DFT results

Compound; Symmetry; Case; measured; Theory; Remark; Result
Sr2LuInTe4; Imma, orthorhombic; ordered C2/m structure with 46% unlike-atom pairs; -; r2SCAN; -; atomic volume 35.0 A^3/atom
GaAl4As5; I-4m2, tetragonal; -; -; mTASK; doubtful; CBM effective mass 0.27 mₑ
ScSb3Se4Te2; -; sheet, +3% uniaxial strain in its plane, at right angles to a shortest lattice vector, other dimensions held; -; LAK; doubtful; ionization potential 5.84 eV
NaLi5S6; R32, rhombohedral; -; -; SevenNet-0 (machine-learned potential); -; lowest Γ-point phonon frequency excluding acoustic modes (imaginary reported as negative) 77.85 cm⁻¹
TaMnGe; P-62m, hexagonal; -; -; WC; -; "D(E) averaged from about 0.2 eV below to about 0.2 eV above E_F 0.582 states/eV per atom; electron spin polarization in an energy window around E_F 34.32 %; maximum atom-resolved spin moment 0.708 μB"
Ru3NiAl4; Cmmm, orthorhombic; -; -; PBEsol; -; formation energy from the elements -0.68 eV per atom
Ba2CuO2F2; I4/mmm, tetragonal; -; -; r2SCAN; -; D(E) averaged from about 0.2 eV below to about 0.2 eV above E_F 0.106 states/eV per atom
YHfGe; I4/mmm, tetragonal; -; -; r2SCAN; -; D(E) averaged from about 0.2 eV below to about 0.2 eV above E_F 1.213 states/eV per atom
MnFeGe; Pmmn, orthorhombic; -; -; SCAN+rVV10; doubtful: it includes the strain energy of another functional's geometry; formation energy from the elements -0.22 eV per atom
Sc5SiSeS3; Cm, monoclinic; biaxially strained by -1.2% in the (010) plane; -; PBEsol; -; "D(E) averaged from about 0.2 eV below to about 0.2 eV above E_F 0.411 states/eV per atom; elastic strain energy 4.215 meV per atom; ⟨σ_∥⟩ (tension positive) -3.259 GPa"
YFe2Ge2; I4/mmm, tetragonal; -; a = 3.966, c = 10.43 Å (polycrystal, powder X-ray diffraction); r2SCAN; -; "density ρ 6.881 g/cm^3; mean nearest-neighbor separation 2.569 Å; a 3.919 Å; c-axis lattice parameter 10.87 Å; avg. NN distance at the Fe site (4 neighbors) 2.451 Å"
CS2; P63/mmc, hexagonal; at 1.5 gigapascals; -; PBEsol+D3(BJ); doubtful: it includes the strain energy of another functional's geometry; ΔH relative to Pnma 1056 meV per atom
Au6In2Ge; C2/m, monoclinic; -; -; r2SCAN; -; atomic volume 19.3 A^3/atom
Ta4Pt3; P6/mmm, hexagonal; -; -; EAM (force field); -; lowest Γ-point phonon frequency excluding acoustic modes (imaginary reported as negative) 49.41 cm⁻¹
MnFe5CoGe; P2/m, monoclinic; ε_biax = +3% in the (100) plane, all other strains zero; -; HISS; doubtful: the cells may be in different spin or electronic states, so their differences needn't come from the stated change; "D(E) averaged from about 0.4 eV below to about 0.4 eV above E_F 0.288 states/eV per atom; electron spin polarization in an energy window around E_F -36.85 %; maximum atom-resolved spin moment 4.004 μB"
Sc4RhNi2Ga; R-3m; -; -; PBEsol; -; D(E) averaged from about 0.2 eV below to about 0.2 eV above E_F 0.630 states/eV per atom
Cs4CdZnGe2; C2/m, monoclinic; ε_biax = +3% in the (001) plane, all other strains zero; -; r2SCAN; -; "m_h* (harmonic average over directions) 0.791 mₑ; elastic strain energy 6.414 meV per atom; ⟨σ_∥⟩ (tension positive) 0.834 GPa"
C26H8I2F14N2O4; P-1, triclinic; -; -; HSE06+D3(BJ); -; formation energy from the elements -0.69 eV per atom
NaTaF3; Imma; -; -; PBEsol; without LO-TO splitting; top zone-centre optical mode 545 cm⁻¹
PbMg2S3; P3m1, trigonal; -; -; PBEsol; -; atomic volume 25.9 A^3/atom
NaBaPbNbO6; F-43m, cubic; -; -; MACE-MPA-0 (machine-learned potential); -; atomic volume 14.8 A^3/atom
Ir2PtNi; P4/mmm; -; -; optB88-vdW; doubtful: it includes the strain energy of another functional's geometry; formation energy from the elements 0.08 eV per atom
MoSi2-type Cr2Al; -; uniaxial [001] strain of +1.5%, laterally clamped; -; r2SCAN+rVV10; -; "D(E) averaged from about 0.2 eV below to about 0.2 eV above E_F 0.770 states/eV per atom; Fermi velocity averaged over the Fermi surface 3.083 10⁵ m/s; elastic strain energy 2.436 meV per atom; σ_uniaxial (tensile > 0) 4.475 GPa"
W18O49; P2/m, monoclinic; biaxially strained by -0.75% in the (001) plane; -; r2SCAN+SOC; -; "D(E) averaged from about 0.4 eV below to about 0.4 eV above E_F 0.184 states/eV per atom; elastic strain energy 2.415 meV per atom; ⟨σ_∥⟩ (tension positive) -3.919 GPa"
Sb2Ga2SSe5; P-3m1, trigonal; +1% strain applied along the [11-20] axis; -; HSE12s; -; calculated energy band gap 0.00 eV
CuCdHgGaTe4; I-4; -; -; evGW0@r2SCAN; -; calculated minimum direct energy gap 0.836 eV
ZnGeP2; Pmm2, orthorhombic; -; ZnGeP2 (chalcopyrite, I-42d): refractive index 3.1 (mid-infrared); r2SCAN; -; "strong-absorption onset (α = 10 μm⁻¹) 1.992 eV; reflectivity R(λ = 589 nm) 32.15 %; real refractive index (589 nm) 3.542; absorption index k at 589 nm 0.501; real refractive index (193 nm) 1.564; absorption index k at 193 nm 2.741"
RbLiH2Br2Cl2; C2; -1.2% uniaxial strain along [010]; -; PBEsol; -; atomic volume 24.6 A^3/atom
VZrPt2S8; P3m1, trigonal; at 0.5 gigapascals; -; LDA; -; "D(E) averaged from about 0.4 eV below to about 0.4 eV above E_F 0.311 states/eV per atom; electron spin polarization in an energy window around E_F 56.09 %; maximum atom-resolved spin moment 1.244 μB"
MgGeSe2; P4/mmm, tetragonal; -; -; PBEsol; -; "Voigt–Reuss–Hill shear modulus 43.59 GPa; modulus of elasticity (Hill average) 107.2 GPa; second-order elastic constant C11 123.9 GPa; second-order elastic constant C12 54.15 GPa; second-order elastic constant C13 19.98 GPa; second-order elastic constant C33 160.3 GPa"
ZrCo3B2; P6/mmm, hexagonal; -; volume 10.39 Å³/atom (diffraction); PBEsol; -; atomic volume 10.0 A^3/atom
MgSn2HgTe4; P2/m, monoclinic; -; -; PET-MAD-S 1.6 (machine-learned potential); -; atomic volume 30.0 A^3/atom